[PBE+D3(BJ)] ordered W0.5Mo0.5O2 (P-3m1): C13 = 9.31 GPa, C33 = 56.90 GPa, C44 = 10.00 GPa, Poisson's ratio νH in the Hill approximation = 0.268
[GFN1-xTB (tight binding)] B4AlNAs4 (R3m): C13 = 50.65 GPa, C33 = 329.2 GPa, C44 = 77.49 GPa, Poisson's ratio νH in the Hill approximation = 0.212, polycrystalline longitudinal elastic wave velocity vl = 7.516 km s⁻¹, speed of sound (shear waves, polycrystal) = 4.543 km s⁻¹
[PBE+D3] bct Sn (I4/mmm): C13 = 46.93 GPa, C33 = 46.49 GPa, C44 = 18.89 GPa, Poisson's ratio νH in the Hill approximation = 0.430, polycrystalline longitudinal elastic wave velocity vl = 2.833 km s⁻¹, speed of sound (shear waves, polycrystal) = 0.994 km s⁻¹ [expt.: Sn (I41/amd): transverse speed of sound 1.67 km/s (polycrystal, 295 K); Sn (tetragonal, I41/amd): longitudinal speed of sound 3293 m/s, or 3.293 km/s (polycrystal); Sn (β (white), I41/amd): Poisson's ratio 0.332]
[PBE+D3(BJ)] In3P2Sb (P3m1) (remark: doubtful): C13 = 31.71 GPa, C33 = 106.3 GPa, C44 = 22.36 GPa
[GGA-PBE] ZnSiN2 (R3m): C13 = 80.70 GPa, C33 = 341.0 GPa, C44 = 74.94 GPa
[GGA-PBEsol] Ga3PAs2 (P3m1): C13 = 34.82 GPa, C33 = 154.2 GPa, C44 = 41.00 GPa, Poisson's ratio νH in the Hill approximation = 0.241, Vickers hardness predicted by an empirical model = 7.001 GPa, polycrystalline longitudinal elastic wave velocity vl = 5.237 km s⁻¹
[PBE+D3(BJ)] TiS2 (P-3m1): C13 = 11.74 GPa, C33 = 59.02 GPa, C44 = 20.94 GPa, Poisson's ratio νH in the Hill approximation = 0.192
[GGA-PBEsol] Mg2Zn3S4Se (R3m): C13 = 42.84 GPa, C33 = 113.5 GPa, C44 = 20.19 GPa, Poisson's ratio νH in the Hill approximation = 0.334, polycrystalline longitudinal elastic wave velocity vl = 5.278 km s⁻¹, speed of sound (shear waves, polycrystal) = 2.633 km s⁻¹
[PBE+D3(BJ)] ordered In0.25Ga0.75Se (P3m1): C13 = 11.63 GPa, C33 = 36.35 GPa, C44 = 10.78 GPa, Poisson's ratio νH in the Hill approximation = 0.245
[DFT-LDA] ordered AlSe0.5S0.5 (P-6m2): C13 = 11.36 GPa, C33 = 35.22 GPa, C44 = 8.63 GPa
[GGA-PBEsol] ZrMoN2 (P4/mmm): C13 = 134.4 GPa, C33 = 625.2 GPa, C44 = 90.54 GPa, Poisson's ratio νH in the Hill approximation = 0.318, polycrystalline longitudinal elastic wave velocity vl = 7.586 km s⁻¹, speed of sound (shear waves, polycrystal) = 3.920 km s⁻¹
[GGA-PBE] Al3PAs2 (I-4m2): C13 = 52.86 GPa, C33 = 110.4 GPa, C44 = 54.00 GPa, Poisson's ratio νH in the Hill approximation = 0.256, Vickers hardness predicted by an empirical model = 6.362 GPa, polycrystalline longitudinal elastic wave velocity vl = 6.330 km s⁻¹
[PBE+D3(BJ)] Zn2Sc2S5 (P-3m1): C13 = 23.47 GPa, C33 = 80.05 GPa, C44 = 18.56 GPa, Poisson's ratio νH in the Hill approximation = 0.265
[GGA-PBEsol] Mg2CdZnSe4 (P3m1): C13 = 36.52 GPa, C33 = 86.88 GPa, C44 = 13.96 GPa, Poisson's ratio νH in the Hill approximation = 0.357, polycrystalline longitudinal elastic wave velocity vl = 4.109 km s⁻¹, speed of sound (shear waves, polycrystal) = 1.940 km s⁻¹
[GGA-PBEsol] ordered Ga0.5Al0.5P (R3m), same cell size and shape as GaAlAs2: C13 = 13.58 GPa, C33 = 121.6 GPa, C44 = 40.25 GPa, Poisson's ratio νH in the Hill approximation = 0.153, polycrystalline longitudinal elastic wave velocity vl = 6.138 km s⁻¹, speed of sound (shear waves, polycrystal) = 3.929 km s⁻¹
[GGA-PBEsol] MgZn2O3 (P3m1), same cell size and shape as CdZn2O3: C13 = 40.65 GPa, C33 = 163.8 GPa, C44 = 41.10 GPa, Poisson's ratio νH in the Hill approximation = 0.261, polycrystalline longitudinal elastic wave velocity vl = 5.886 km s⁻¹, speed of sound (shear waves, polycrystal) = 3.346 km s⁻¹
[GGA-PBEsol] BSbO4 (I41/amd): C13 = 161.1 GPa, C33 = 588.2 GPa, C44 = 135.8 GPa, Poisson's ratio νH in the Hill approximation = 0.262, polycrystalline longitudinal elastic wave velocity vl = 8.180 km s⁻¹, speed of sound (shear waves, polycrystal) = 4.646 km s⁻¹
[GGA-PBE] ScSi2NbO8 (I-4m2): C13 = 142.5 GPa, C33 = 446.8 GPa, C44 = 99.47 GPa, Poisson's ratio νH in the Hill approximation = 0.291, polycrystalline longitudinal elastic wave velocity vl = 9.031 km s⁻¹, speed of sound (shear waves, polycrystal) = 4.901 km s⁻¹
[PBE+D3(BJ)] SiSSe (P3m1), on the lattice of GeSSe: C13 = 5.15 GPa, C33 = 25.12 GPa, C44 = 13.34 GPa, Poisson's ratio νH in the Hill approximation = 0.168
[DFT-LDA] ScSbSe2Te (R3m): C13 = 19.53 GPa, C33 = 54.54 GPa, C44 = 20.12 GPa, Poisson's ratio νH in the Hill approximation = 0.252
[GGA-PBE] InAl2Sb3 (P3m1): C13 = 23.12 GPa, C33 = 89.88 GPa, C44 = 22.81 GPa, Poisson's ratio νH in the Hill approximation = 0.259, Vickers hardness predicted by an empirical model = 3.897 GPa, polycrystalline longitudinal elastic wave velocity vl = 4.167 km s⁻¹
[r2SCAN meta-GGA] ZrAl (P4/mmm): C13 = 81.67 GPa, C33 = 154.9 GPa, C44 = 103.0 GPa, Poisson's ratio νH in the Hill approximation = 0.265, polycrystalline longitudinal elastic wave velocity vl = 6.103 km s⁻¹, speed of sound (shear waves, polycrystal) = 3.450 km s⁻¹
[GGA-PBEsol] CdZn4S3Se2 (R3m): C13 = 43.52 GPa, C33 = 127.6 GPa, C44 = 22.69 GPa, Poisson's ratio νH in the Hill approximation = 0.325, polycrystalline longitudinal elastic wave velocity vl = 4.645 km s⁻¹, speed of sound (shear waves, polycrystal) = 2.366 km s⁻¹
[GGA-PBEsol] TiIn (P4/mmm): C13 = 81.37 GPa, C33 = 157.8 GPa, C44 = 90.30 GPa, Poisson's ratio νH in the Hill approximation = 0.261, polycrystalline longitudinal elastic wave velocity vl = 5.117 km s⁻¹, speed of sound (shear waves, polycrystal) = 2.911 km s⁻¹
[GGA-PBE] BAlAsSb (R3m): C13 = 30.17 GPa, C33 = 178.0 GPa, C44 = 44.51 GPa
[GGA-PBE] LiAgCl2 (P4/mmm): C13 = 30.42 GPa, C33 = 51.75 GPa, C44 = 11.30 GPa, Poisson's ratio νH in the Hill approximation = 0.367, polycrystalline longitudinal elastic wave velocity vl = 3.712 km s⁻¹, speed of sound (shear waves, polycrystal) = 1.700 km s⁻¹
[PBE+D3(BJ)] BiScSeTe2 (R3m): C13 = 25.32 GPa, C33 = 64.67 GPa, C44 = 29.99 GPa
[DFT-LDA] 2H-SiC (P63mc): C13 = 61.21 GPa, C33 = 563.8 GPa, C44 = 154.0 GPa, Poisson's ratio νH in the Hill approximation = 0.178, Vickers hardness predicted by an empirical model = 28.63 GPa, polycrystalline longitudinal elastic wave velocity vl = 12.18 km s⁻¹ [expt.: SiC (alpha, P63mc): Poisson's ratio 0.14 (ceramic, 298 K, hot-pressed); SiC (phase not stated): longitudinal speed of sound 11.7 km/s (ceramic, armour-grade tile, density 3.155 g/cm3, ultrasonic); SiC (α, P63mc): Vickers hardness 2500 kgf/mm² (pressureless-sintered dense commercial ceramic)]
[GGA-PBE] TaVC2 (P4/mmm): C13 = 118.0 GPa, C33 = 685.8 GPa, C44 = 179.8 GPa, Poisson's ratio νH in the Hill approximation = 0.218, polycrystalline longitudinal elastic wave velocity vl = 7.580 km s⁻¹, speed of sound (shear waves, polycrystal) = 4.552 km s⁻¹
[GGA-PBEsol] SrAlSn (P-6m2): C13 = 16.35 GPa, C33 = 56.61 GPa, C44 = 30.03 GPa, Poisson's ratio νH in the Hill approximation = 0.217, polycrystalline longitudinal elastic wave velocity vl = 4.262 km s⁻¹, speed of sound (shear waves, polycrystal) = 2.562 km s⁻¹
[r2SCAN meta-GGA] TaTiC2 (P4/mmm): C13 = 137.6 GPa, C33 = 641.1 GPa, C44 = 205.6 GPa, Poisson's ratio νH in the Hill approximation = 0.204, polycrystalline longitudinal elastic wave velocity vl = 7.846 km s⁻¹, speed of sound (shear waves, polycrystal) = 4.785 km s⁻¹
[DFT-LDA] CsBiF4 (R-3m): C13 = 41.09 GPa, C33 = 91.67 GPa, C44 = 21.15 GPa, Poisson's ratio νH in the Hill approximation = 0.338, polycrystalline longitudinal elastic wave velocity vl = 3.844 km s⁻¹, speed of sound (shear waves, polycrystal) = 1.902 km s⁻¹